Simulation summary

Formula; Space group; Theory; Cell volume per atom [A^3/atom]; experiment
Sn2I3Cl; C2/m; r²SCAN+rVV10; 37; -
CaCuO12P3Ti; R3c; r2SCAN; 13; -
ZnInAlSe4; I-4; r²SCAN+rVV10; 25; -
C20H14Cl6Hg3N4; P-1; r²SCAN+rVV10; 13; volume = 13.84 Å³/atom (293 K, diffraction)
PdSbTb; P6_3/mmc; r2SCAN; 23; -
SrCa3; Pmm2; r2SCAN; 46; -
IrSSb; Pbca; r2SCAN; 19; IrSSb (Pca21): volume = 18.23 Å³/atom (diffraction)
Nb8Ir; Fmmm; r2SCAN; 17; -
Ge5Ru3Y2; Ibam; r2SCAN; 18; -
Heusler AlCu2Hf; -; r2SCAN; 15; -
Be2F8TlV; R-3; r²SCAN+U; 14; -
Cu2MnPt; I4/mmm; r2SCAN; 13; -
Ca2IrN2Rh; Pmmm; r2SCAN; 16; -
AmCs2F4O2; C2/m; r2SCAN; 20; -
F8NpRb3; I4/mmm; r²SCAN+U; 19; -
Co7Mn9; Pm-3m; r2SCAN; 12; -